DFT results

TM run on W3Pt (Pm-3n) finished: cell volume per atom = 15.6 Å3/atom
BEEF-vdW run on Nb8CuNi3Al12 (R-3m) finished: cell volume per atom = 15.1 Å3/atom
r2SCAN+rVV10 run on SnSTe (P2/m) finished: cell volume per atom = 28.0 Å3/atom
MEAM (force field) run on CoCu (R-3m), under 2 GPa finished: cell volume per atom = 11.5 Å3/atom
Stillinger-Weber (force field) run on Cd2Zn2Se3Te (C2), (001)-plane biaxial strain: +1% finished: cell volume per atom = 26.9 Å3/atom
r2SCAN run on Rb2NiPbO4 (P2/m) finished: cell volume per atom = 15.0 Å3/atom
HISS run on Sc2C (P-3m1) finished: cell volume per atom = 18.0 Å3/atom
r2SCAN run on MnP-type molybdenum monoarsenide, (001)-plane biaxial strain: +1% finished: cell volume per atom = 16.4 Å3/atom
r2SCAN run on In5AlN4P2 (P3m1) finished: cell volume per atom = 17.7 Å3/atom
r2SCAN+rVV10 run on Co3Ir2Si5 (P4/mmm) finished: cell volume per atom = 11.5 Å3/atom
SOGGA11 run on Nb5MoSn2 (P-4m2), (001)-plane biaxial strain: -3% finished: cell volume per atom = 17.7 Å3/atom
PBEsol run on BaCdPt (P4/nmm) finished: cell volume per atom = 26.1 Å3/atom
CHGNet 0.3.0+D3(BJ) (machine-learned potential) run on C2H4N4 (P2_1/c), under 1 GPa finished: cell volume per atom = 9.5 Å3/atom; vs measured: C2H4N4 (P21/c) at ambient pressure: volume 8.89 Å³/atom (293 K, diffraction)
r2SCAN run on Pt7Pb (Fm-3m) finished: cell volume per atom = 16.2 Å3/atom
PBEsol run on Pu4YCo3 (I4/mcm) (remark: doubtful) finished: cell volume per atom = 19.0 Å3/atom
HSE12s+SOC run on Sc4PSe3 (I4/mmm) finished: cell volume per atom = 19.8 Å3/atom